{"formula": "TiReS4", "sg": "P-3m1", "case": "at 4 GPa", "xc": "HSE06 hybrid DFT", "theoretical band gap [eV]": 0.00}
{"formula": "PtCo3Al", "sg": "Imm2", "case": "on the lattice of PtCu3Al", "xc": "HISS", "theoretical band gap [eV]": 0.00}
{"formula": "Ca4SnGeTe6", "sg": "C2/m", "xc": "DD-r²SCANH", "theoretical smallest direct gap [eV]": 1.677}
{"formula": "TaHf6", "sg": "I4/mmm", "xc": "PET-MAD-S 1.6 (machine-learned potential)", "remark": "without LO-TO splitting", "highest zone-center phonon frequency [cm-1]": 153}
{"formula": "Ge9Si2C", "sg": "P3m1", "xc": "LAK", "remark": "doubtful: it includes the strain energy of another functional's geometry", "formation energy [eV/atom]": 0.28}
{"formula": "Ta5WTi4", "sg": "P4/mmm", "case": "at 3 GPa", "xc": "DFT (PBEsol)", "volume [Å³/atom]": 16.5}
{"formula": "C16H10CdN4S4", "sg": "C2", "xc": "DFT-LDA", "remark": "doubtful", "hole mass (harmonic mean over directions) [m_e]": 3.932}
{"formula": "B2 MgO", "case": "at 4 GPa", "xc": "AFQMC", "volume [Å³/atom]": 8.9, "observed": "MgO (Fm-3m) at ambient pressure: volume = 9.34 Å³/atom (diffraction)"}
{"formula": "MnCo3", "sg": "P-6m2", "xc": "DFT (PBEsol)", "remark": "doubtful", "density [g/cm³]": 9.510, "mean distance to the nearest neighbour [Å]": 2.400, "lattice constant a [Å]": 2.446, "lattice constant c [Å]": 7.810, "mean distance from the Mn site to its 12 nearest neighbours [Å]": 2.418}
{"formula": "chalcopyrite MgSiP2", "case": "-4.5% uniaxial strain along [110]", "xc": "B1WC", "theoretical band gap [eV]": 2.16, "observed": "unstrained MgSiP2 (chalcopyrite, I-42d): band gap = 2.03 eV"}
{"formula": "La2Cr2C3", "sg": "C2/m", "xc": "SevenNet-l3i5 (machine-learned potential)", "bulk modulus [GPa]": 114}
{"formula": "Ba3In2Bi4", "sg": "C2/m", "case": "+0.5% uniaxial strain along [001]", "xc": "r2SCAN meta-GGA", "volume [Å³/atom]": 39.2}